crystal, symmetry, case, method, remark, volume [Å³/atom], experiment
M'-YTaO₄, -, -, PET-OMAD-S (machine-learned potential), -, 12.1, volume 12.22 Å³/atom (diffraction)
hexagonal Sm, #194, -, PBE, -, 38.6, volume 33.79 Å³/atom (diffraction)
trigonal Ga₂AlP₂Sb, #156, -, PBE, -, 23.7, -
tetragonal Sn₅MgO₆ (tin magnesium oxide), #99, -, r2SCAN+D3(BJ), -, 17.3, -
orthorhombic Mg₂AsO₅, #58, -1% [010] uniaxial strain, SevenNet-0 (machine-learned potential), -, 13.7, -
body-centered cubic K, -, -, PET-MAD-S 1.6 (machine-learned potential), -, 75.4, "volume 71.77 Å³/atom (66 K, diffraction)"
orthorhombic TaNb₂P₃ (tantalum niobium phosphide), #71, -, optB88-vdW, -, 16.5, -
cubic Ba₂HfZrO₆ (barium hafnium zirconium oxide), #225, +1.5% [110] uniaxial strain, PET-OMAD-S+D3(BJ) (machine-learned potential), -, 14.3, -
cubic Mg₂Sn, -, -, PW91, -, 26.5, volume 25.80 Å³/atom (diffraction)
BaPdZnAs2, C2/m, +2.4% biaxial strain in the (001) plane, PET-OMAD-S (machine-learned potential), -, 22.2, -
monoclinic Ga₃AlAs₄ (gallium aluminum arsenide), #6, (001) plane strained biaxially by +1%, GFN1-xTB (tight binding), -, 23.8, -
tetragonal Sr₂TiSnO₆ (strontium titanium tin oxide), #123, -, rigid-ion Morse (force field), -, 12.8, -
monoclinic Nb₂AsP₃, #8, -2.25% [001] uniaxial strain, MACE-MPA-0 (machine-learned potential), -, 16.3, -
cubic Ag₂Te (silver telluride), #216, -, PBE, -, 24.4, Ag2Te (P21/c): volume 22.61 Å³/atom (diffraction)
rock-salt PbTe, Fm-3m, -, GFN1-xTB (tight binding), -, 30.2, "volume 33.61 Å³/atom (298 K, diffraction)"
monoclinic W₃Mo₅ intermetallic, #5, (001) plane strained biaxially by +2.4%, PBEsol, -, 15.9, -
cubic PrN (praseodymium nitride), #225, (001) plane strained biaxially by +1%, SevenNet-0 (machine-learned potential), -, 18.0, unstrained PrN (Fm-3m): volume 16.73 Å³/atom (diffraction)
monoclinic Zr₂Ti₂NbN₅ (zirconium titanium niobium nitride), #12, (001) plane strained biaxially by -3%, r²SCAN, -, 10.4, -
tetragonal AlSb (aluminum antimonide), #119, -, PET-MAD-S 1.6 (machine-learned potential), -, 23.2, AlSb (F-43m): volume 28.86 Å³/atom (diffraction)
AlIn2Ga3N6, Cm, +1% uniaxial strain along [100], GFN1-xTB (tight binding), -, 14.2, -
wurtzite CdSe, #186, -, PBE+D3(BJ), -, 28.9, volume 28.05 Å³/atom (diffraction)
monoclinic W₇Mo intermetallic, #12, -, EAM (force field), -, 15.9, -
MgAg6Cl8, Fm-3m, -0.8% biaxial strain in the (110) plane, GFN1-xTB (tight binding), -, 22.1, -
monoclinic IrPtGeSi, #6, -, PBE, -, 15.6, -
trigonal HfTe₂ (hafnium telluride), #164, under an applied pressure of 4 GPa, LDA, -, 25.5, -
tetragonal CoNi₃ intermetallic, #139, +1% [001] uniaxial strain, PBEsol, -, 10.5, -
hexagonal close-packed Li, -, -, PET-MAD-S 1.6 (machine-learned potential), -, 21.1, "volume 21.34 Å³/atom (78 K, diffraction)"
orthorhombic AsGa₂N₃, #44, -, MACE-MPA-0+D3(BJ) (machine-learned potential), doubtful: it relaxed to a cell whose proportions differ from the given one's by over 8%, 12.9, -
scheelite-type KRuO₄, -, (110) plane strained biaxially by +3%, PBEsol, -, 17.2, unstrained KRuO4 (I41/a): volume 17.03 Å³/atom (diffraction)
trigonal SnSbCl, #156, under an applied pressure of 2 GPa, r2SCAN+D3(BJ), -, 28.7, -
rhombohedral SnSi₄Ge₅, #160, (0001) plane strained biaxially by +2%, GFN1-xTB (tight binding), -, 24.7, -
rhombohedral Rh₂O₃ (rhodium oxide), #167, (101̄0) plane strained biaxially by -0.75%, PBE, -, 10.8, -